* Ta₃C (Cmcm), lattice fixed to that of V₃C: DFT-r2SCAN mean nearest-neighbour distance 2.192 Å, Ta-site bond distance averaged over the first neighbor shell 2.519 Å
* Li3AcAs2 (P-3m1): WC average electron effective mass 0.25 m_0
* Ta2Se3 (P21/m): WC density of states within about 0.2 eV of the Fermi energy 0.434 states/eV per atom
* B3 titanium monocarbide: DFT-PBEsol bulk modulus 173 GPa; vs measured: TiC (Fm-3m): bulk modulus 240 GPa
* ScInPbBr6 (P312): WC (remark: doubtful) average electron effective mass 2.38 m_0
* MgPb₃TeS₂Se (P1), P = 1.5 GPa: DFT-r2SCAN average electron effective mass 0.26 m_0
* Hg₄P₆N₁₂O (I-43m): DFT (LDA) harmonic mean of the directional hole effective masses 2.221 m_0, G_Hill 48.00 GPa, isotropic Young's modulus in the Voigt–Reuss–Hill (VRH) scheme 132.2 GPa, elastic stiffness constant C11 232.0 GPa, elastic stiffness constant C12 153.2 GPa
* SnZrO₃ (Amm2), (010) in-plane biaxial strain of -0.5%: PET-OMat-S (machine-learned potential) volume per atom 14.8 Å3/atom